formula & space group & case & functional & remark & result & measured \\
\hline
TiWO₅ & I4mm, #107 & - & PBE & doubtful: it includes the strain energy of another functional's geometry & formation enthalpy -2.41 eV atom⁻¹ & - \\
MnNi₃ & P4/mmm, #123 & - & r2SCAN & - & max. atomic spin moment ms 3.438 μ_B & MnNi3 (alloy, Pm-3m): ordered moment 3.2 μB (for Mn, Neutron diffraction) \\
hafnium silicate (HfSiO₄) & P4̄2₁m, #113 & - & HSE06 & - & calculated min. direct gap 4.869 eV & - \\
ZrAsBr & - & atomically thin sheet, uniaxially strained in-plane by +2.4%, normal to a shortest lattice vector & LDA & - & strain energy per atom 3.729 meV atom⁻¹; 2D uniaxial stress σ (positive in tension) 1.261 N/m & - \\